Calculated properties

Crystal & Symmetry & System & experiment & Theory & Remark & Result \\
\hline
(111) SrTiO$_{3}$/BaTiO$_{3}$ perovskite SL & - & 1 and 1 cation planes in turn, stress-free, space group R3m, pseudocubic axes a ≤ b ≤ c & - & DFT (LDA) & not checked against measurements & a-axis lattice constant 3.903 angstrom; unit cell parameter b 3.903 angstrom; c lattice parameter 3.903 angstrom; volume per f.u. 59.45 Å3; average bond angle at the anions bridging octahedra 175.9 deg \\
wurtzite Al$_{0.75}$Sc$_{0.25}$N co-doped with Zn (4.17% of cation sites) and Zr (4.17% of cation sites) & - & stress-free, one quasi-random Al32Sc12Zr2Zn2N48 cell & - & hybrid DFT (HSE06) & not checked against measurements & a-axis lattice constant 3.253 angstrom; c-axis lattice constant 5.012 angstrom \\
Pb-doped polar orthorhombic HfO$_{2}$ (Pca2₁) with Pb on 9.38% of cation sites and charge-compensating vacancies on 4.69% of O sites & - & stress-free, one quasi-random Hf29Pb3O61 cell & - & r2SCAN+rVV10 & not checked against measurements & a-axis lattice constant 5.282 angstrom; b-axis lattice parameter 5.009 angstrom; c-axis lattice constant 5.107 angstrom \\
Sr-doped polar orthorhombic HfO$_{2}$ (Pca2₁) with Sr on 3.12% of cation sites and charge-compensating vacancies on 1.56% of O sites & - & (001) film at +2% biaxial strain, one quasi-random Hf31SrO63 cell & - & DFT (r2SCAN) & not checked against measurements & a-axis lattice constant 5.364 angstrom; b-axis lattice parameter 5.136 angstrom; c-axis lattice constant 5.030 angstrom \\
Rb & Im-3m & - & a = 5.71 Å (bcc, 298 K) & RPBE & - & cell parameter a 5.861 angstrom \\
wz-Al$_{0.75}$Sc$_{0.25}$N with O impurities on 6.25% of anion lattice sites, compensated by vacancies on 2.08% of cation lattice sites & - & (0001) film at +2% biaxial strain, one quasi-random Al35Sc12N45O3 cell & - & DFT (LDA) & not checked against measurements & a-axis lattice constant 3.267 angstrom; c-axis lattice constant 4.830 angstrom \\
wurtzite GaN co-doped with Mg (12.5% of cation sites) and Hf (12.5% of cation sites) & - & stress-free, one quasi-random Ga36Mg6Hf6N48 cell & - & r2SCAN+rVV10 & not checked against measurements & a-axis lattice constant 3.256 angstrom; c-axis lattice constant 5.195 angstrom \\
rutile-phase TiO$_{2}$ containing 1 Sc and 1 Ta in place of Ti atoms per 16 formula units & - & lowest arrangement found, stress-free, space group Fmm2, the ideal rutile cell's axes a ≤ b & - & DFT (LDA) & not checked against measurements & a-axis lattice constant 4.572 angstrom; unit cell parameter b 4.572 angstrom; c lattice parameter 2.944 angstrom; volume per f.u. 30.77 Å3 \\
anatase TiO2 with 2 Si for Ti in 8 formula units & - & one quasi-random cell, stress-free, space group C2/m, the ideal anatase cell's axes a ≤ b & - & r2SCAN+rVV10 & not checked against measurements & a-axis lattice constant 3.697 angstrom; unit cell parameter b 3.697 angstrom; c lattice parameter 9.302 angstrom; volume per f.u. 31.78 Å3; maximum lattice angle deviation from 90° 0.2 deg \\
8-formula-unit anatase TiO$_{2}$ supercell with 1 Hf substituted for Ti & - & (001) film at +2% biaxial strain, space group P2, the ideal anatase cell's axes a ≤ b & - & DFT (PBEsol) & not checked against measurements & a-axis lattice constant 3.871 angstrom; unit cell parameter b 3.871 angstrom; c lattice parameter 9.441 angstrom; volume per f.u. 35.36 Å3; maximum lattice angle deviation from 90° 0.2 deg \\
Pr-doped polar orthorhombic HfO$_{2}$ (Pca2₁) with Pr on 12.5% of cation sites and charge-compensating vacancies on 3.12% of O sites & - & stress-free, one quasi-random Hf28Pr4O62 cell & - & DFT (LDA) & not checked against measurements; the polar phase is strongly distorted & a-axis lattice constant 5.174 angstrom; b-axis lattice parameter 5.052 angstrom; c-axis lattice constant 5.099 angstrom \\
orthorhombic TaB (tantalum monoboride) & Cmcm & axes c < a < b & a = 3.279, b = 8.67, c = 3.155 Å (polycrystal, X-ray diffraction, on the paper's own axes) & DFT (r2SCAN) & - & cell parameter a 3.277 angstrom; unit-cell parameter b 8.683 angstrom; c lattice constant 3.155 angstrom \\
Ba-doped polar orthorhombic ZrO$_{2}$ (Pca2₁) with Ba on 6.25% of cation sites and charge-compensating vacancies on 3.12% of O sites & - & (111) film at -2% biaxial strain, one quasi-random Zr30Ba2O62 cell & - & r2SCAN+rVV10 & not checked against measurements & a-axis lattice constant 5.277 angstrom; b-axis lattice parameter 5.016 angstrom; c-axis lattice constant 5.106 angstrom \\
wurtzite Al$_{0.75}$Sc$_{0.25}$N co-doped with Mg (2.08% of cation sites) and Hf (2.08% of cation sites) & - & stress-free, one quasi-random Al34Sc12HfMgN48 cell & - & DFT (r2SCAN) & not checked against measurements & a-axis lattice constant 3.238 angstrom; c-axis lattice constant 5.023 angstrom \\
wurtzite Al0.75Sc0.25N with La on 12.5% of the cation sites & - & stress-free, one quasi-random Al30Sc12La6N48 cell & - & DFT (PBEsol) & not checked against measurements & a-axis lattice constant 3.337 angstrom; c-axis lattice constant 5.109 angstrom \\
rocksalt MgO with 1 Mg replaced by Be in a supercell of 16 formula units & - & (001) film at +1% biaxial strain, space group Cm, pseudocubic axes a ≤ b & - & DFT (LDA) & not checked against measurements & a-axis lattice constant 4.188 angstrom; unit cell parameter b 4.188 angstrom; c lattice parameter 4.122 angstrom; volume per f.u. 18.07 Å3; maximum lattice angle deviation from 90° 0.2 deg \\